Simulation summary

formula & symmetry & case & theory & remark & calculated smallest direct gap [eV] & experimental value \\
\hline
HfSn2S6 & C2/m & - & PBE+D3(BJ) & - & 1.025 & - \\
MgCd₂SeTe₂ & P3m1 & - & HSE06@PBE & - & 1.481 & - \\
Bi2InSbTe6 & Cm & - & PBE+D3(BJ) & doubtful: the gap is so narrow that the bands may be crossed or inverted & 0.457 & - \\
orthorhombic germanium monoselenide & - & free-standing 2D crystal, 1 monolayer & SCAN & - & 1.249 & GeSe (Pnma): smallest direct gap = 1.52 eV (nanostructure, 4 layers, diffuse reflectance) \\
2H-Si₀.₅Ge₀.₅ & - & (112̄0) slab, slab thickness 5.9 Å, H-passivated & DFT-r2SCAN & - & 2.861 & - \\
SnCO₄ & I4̄ & - & HSE06@PBE & - & 4.864 & - \\
elpasolite dipotassium sodium hexafluoroaluminate & - & (110) slab, d_slab = 11.5 Å & HSE06@PBE & - & 7.512 & - \\
PbGeSSe & Pmn2₁ & - & HSE06@PBE & doubtful: the step to a band edge, which was taken from another method's bands, may not hold here & 0.618 & - \\
magnesium metagermanate & C2/m & - & DFT (LDA) & - & 2.473 & MgGeO3 (Pbca): optical gap = 5.68 eV (polycrystal, 295 K, diffuse reflectance) \\
Mg₃SSe₂ & I4̄m2 & (100) slab, d_slab = 4.1 Å & HSE06@PBE & - & 4.076 & - \\
zincblende gallium(III) arsenide & F4̄3m & (110) slab, d_slab = 4.0 Å & DFT-r2SCAN & - & 2.041 & bulk GaAs (F-43m): band gap = 1.42 eV (300 K) \\
ordered InSe₀.₅S₀.₅ & Pmn2₁ & (100) slab, d_slab = 6.1 Å & PBE0@PBE & doubtful: the step to a band edge, which was taken from another method's bands, may not hold here & 2.211 & - \\
Pb3S2Se & I4/mmm & - & DFT (LDA) & doubtful: the gap is so narrow that the bands may be crossed or inverted & 0.123 & - \\
3R-molybdenum diselenide & - & free-standing 2D crystal, 5L & HSE06@PBE & - & 1.878 & bulk MoSe2 (P63/mmc): smallest direct gap = 1.47 eV (single crystal, optical absorption) \\
stolzite (PWO) & - & - & HSE06@PBE & - & 4.839 & band gap = 4.7 eV (thermoluminescence and photocurrent) \\
GeSc₂SeTe₃ & Imm2 & (010) slab, d_slab = 8.8 Å & DFT-PBE & - & 0.789 & - \\
wurtzite beryllium selenide & - & (112̄0) slab, d_slab = 14.6 Å & HSE03 & - & 3.797 & bulk BeSe (zincblende, F-43m): smallest direct gap = 5.5 eV (direct gap at zone centre) \\
GaAl2P3 & P3m1 & (11-20) surface, 5.8 Å film & MS2 & - & 0.803 & - \\
Al2O3 & R3m & (11-20) surface, 7.6 Å film & HSE06@PBE & - & 5.095 & bulk Al2O3 (α, R-3c): band gap = 8.7 eV (single crystal) \\
aluminum thiophosphate & I4̄ & (100) slab, d_slab = 8.3 Å & HSEsol & - & 3.192 & - \\
NaBaP & P6̄2m & (101̄0) slab, d_slab = 13.6 Å & B3LYP & - & 1.454 & - \\
ordered In₀.₅Al₀.₅P₀.₅As₀.₅ & P3m1 & (112̄0) slab, d_slab = 10.3 Å & HSE06@PBE & - & 1.974 & - \\
Na4ZnCdS4 & I222 & - & DFT (LDA) & - & 1.845 & - \\
Sn₂SbCl & R3̄m & (112̄0) slab, d_slab = 4.5 Å & DFT-HSE06 & - & 1.088 & - \\